{"formula": "NiTe", "sg": "R-3m", "xc": "r²SCAN+rVV10", "formation energy per atom [eV atom⁻¹]": -0.14, "experiment": "NiTe (P63/mmc): formation enthalpy = -38 kJ/mol (298 K)"}
{"formula": "tetragonal AcB2C2", "sg": "P4/mbm, #127", "xc": "DFT-PBEsol", "αK_T (PBEsol, 300 K) [MPa/K]": 2.08, "absolute value of the mean linear thermal expansion coefficient at 300 K (PBEsol) [10⁻⁶/K]": 4.7}
{"formula": "tetragonal AlCuP4", "sg": "P41, #76", "xc": "DFT-HSE06", "calculated band gap [eV]": 1.60}
{"formula": "trigonal Al2As2Cs2O7", "sg": "P-3m1, #164", "xc": "a calculation of effective masses (r²SCAN on HSE06's structure, without spin-orbit coupling)", "hole effective mass in the lightest direction [mₑ]": 5.73, "separation ΔE between the top valence band and the next lower band at the hole band edge [eV]": 0.04, "minimum energy separation to the next conduction band for states near the CBM [eV]": 0.84, "minimum splitting between the top two valence bands near the VBM [eV]": 0.00}
{"formula": "In3NbS2", "sg": "P-6m2", "case": "wavelength: 886, thickness: 10", "xc": "r²SCAN, from the optical spectrum", "Drude plasma frequency [eV]": 6.03}
{"formula": "ZrSnS4", "sg": "P2/m", "xc": "DFT-HSE06", "calculated band gap [eV]": 0.77}
{"formula": "hexagonal CCaNRe", "sg": "P63mc, #186", "xc": "DFT-PBE", "volume [Å^3/atom]": 11.5}
{"formula": "tetragonal GaZr3", "sg": "I-4, #82", "xc": "DFT-r2SCAN", "remark": "the magnetic order is undecided", "largest local moment [Bohr magnetons]": 0.17, "net magnetization [T]": 0.08, "Fermi-level spin polarization magnitude [%]": 14, "energy of the lowest non-ferromagnetic order relative to the ferromagnetic state [meV per magnetic atom]": 2.2}
{"formula": "BaCu2P2", "sg": "I4/mmm", "xc": "r²SCAN+rVV10, from the optical spectrum", "Drude plasma frequency [eV]": 4.58}
{"formula": "cubic RhRuTi2", "sg": "Fm-3m, #225", "xc": "DFT-r2SCAN", "net spin moment [μB/atom]": 0.00}
{"formula": "ScZnSi", "sg": "P-6m2", "xc": "r²SCAN+rVV10", "formation energy per atom [eV atom⁻¹]": -0.56}
{"formula": "cubic LiSn", "sg": "P213, #198", "xc": "DFT-r2SCAN", "calculated density [g/cm3]": 4.94, "energy of cohesion [eV atom⁻¹]": 2.65, "density of states at the Fermi energy [per eV per atom]": 0.365}
{"formula": "BiClF2", "sg": "P-3m1", "xc": "DFT-r2SCAN", "formation energy per atom [eV atom⁻¹]": -2.06}
{"formula": "triclinic Ba2Nb3O12V", "sg": "P1, #1", "xc": "DFT-r2SCAN", "formation energy per atom [eV atom⁻¹]": -3.04}
{"formula": "trigonal Cd3InLaSe5", "sg": "P3m1, #156", "xc": "DFT-r2SCAN", "calculated density [g/cm3]": 5.43, "formation energy ΔEcp relative to the most competing phases [meV per atom]": 66, "energy of cohesion [eV atom⁻¹]": 3.27}
{"formula": "Rb2PtI6", "sg": "Fm-3m", "xc": "DFT-HSE06", "calculated min. direct gap [eV]": 1.06, "experiment": "optical gap = 1.33 eV (powder)"}
{"formula": "monoclinic Ge2O6Sn", "sg": "C2/m, #12", "xc": "DFT-HSE06", "net spin moment [μB/atom]": 0.00}
{"formula": "rhombohedral Ba2FN", "sg": "R-3m, #166", "xc": "r²SCAN+rVV10", "bulk modulus [GPa]": 56}
{"formula": "orthorhombic SeTeW", "sg": "Pnma, #62", "xc": "DFT-r2SCAN", "formation energy per atom [eV atom⁻¹]": -0.33}
{"formula": "Cs2CuScCl6", "sg": "I4/mmm", "case": "no spin", "xc": "DFT-HSE06", "volume [Å^3/atom]": 27.6}
{"formula": "defect chalcopyrite Ga2HgSe4", "xc": "r²SCAN+rVV10", "remark": "without LO-TO splitting", "top zone-centre optical mode [1/cm]": 261}
{"formula": "orthorhombic Br3InMg", "sg": "Cmcm, #63", "xc": "DFT-HSE06", "calculated band gap [eV]": 3.34}
{"formula": "orthorhombic Cd2MgSr", "sg": "Cmcm, #63", "case": "wavelength: 300, thickness: 10", "xc": "PBE, from the optical spectrum", "Drude plasma frequency [eV]": 4.24}
{"formula": "trigonal Nb3Os2Re", "sg": "P-3m1, #164", "xc": "linear response in PBEsol", "dimensionless e-ph coupling constant": 1.65}
{"formula": "tetragonal Ga3In2", "sg": "I4mm, #107", "xc": "DFT-r2SCAN", "volume [Å^3/atom]": 22.6}
{"formula": "LiDyIn2F6", "sg": "R3m", "xc": "DFT-r2SCAN", "remark": "4f moments left out", "net spin moment [μB/atom]": 0.00}
{"formula": "tetragonal Ca2SbTl5", "sg": "P4/mmm, #123", "xc": "r²SCAN, for the best-conducting or the mean polarisation", "lowest plasmon energy for the most conductive or the average polarisation [eV]": 10.81}
{"formula": "Hg2Ge2O5", "sg": "C2", "xc": "DFT-r2SCAN", "formation energy per atom [eV atom⁻¹]": -1.26}
{"formula": "monoclinic CrLiS4Ti", "sg": "P2/m, #10", "xc": "r²SCAN+rVV10", "formation energy per atom [eV atom⁻¹]": -1.40}
{"formula": "hexagonal H3Zr", "sg": "P63/mmc, #194", "xc": "DFT-r2SCAN", "calculated band gap [eV]": 0.00}
{"formula": "cubic Hg3Rh4Sn", "sg": "Im-3m, #229", "xc": "PBEsol with the coupling to phonons", "γ [mJ/(mol K²)]": 10.34}
{"formula": "orthopyroxene GeMgO3", "xc": "DFT-r2SCAN", "ε(0)": 7.8, "experiment": "static permittivity = 6.8 (polycrystal, microwave dielectric measurement)"}